KSbSe2S in P21; r2SCAN+rVV10; atomic volume 32.0 A^3/atom
Ca2 O4 Ti1 in I4/mmm, no. 139; r2SCAN+rVV10; atomic volume 12.3 A^3/atom
Ga2 In6 O8 Pt1 in Fm$\bar{3}$m, no. 225; r2SCAN+rVV10; atomic volume 14.7 A^3/atom
Ba2 Cu1 O4 Y1 in P4/mmm, no. 123; r²SCAN; atomic volume 19.2 A^3/atom
B1 H1 O5 S1 in I2$_1$2$_1$2$_1$, no. 24; PBE; atomic volume 11.3 A^3/atom
Ru1 Sb2 Te1 in P$\bar{1}$, no. 2; r²SCAN; atomic volume 25.4 A^3/atom
Al1 Be2 in P6$_3$/mmc, no. 194; r²SCAN; atomic volume 10.3 A^3/atom
Fe7As in Im-3m; r²SCAN; atomic volume 12.1 A^3/atom
Ba1 Mn2 Nd1 O5 in P4/mmm, no. 123; r²SCAN; atomic volume 13.3 A^3/atom
Al1 B2 Cr3 in Pmmm, no. 47; r²SCAN; atomic volume 10.0 A^3/atom
Mo2 O7 Sr1 in P2/c, no. 13; r²SCAN; atomic volume 19.3 A^3/atom
wurtzite ZnS; r2SCAN+rVV10; atomic volume 19.4 A^3/atom; vs experiment: volume 19.81 Å³/atom (diffraction)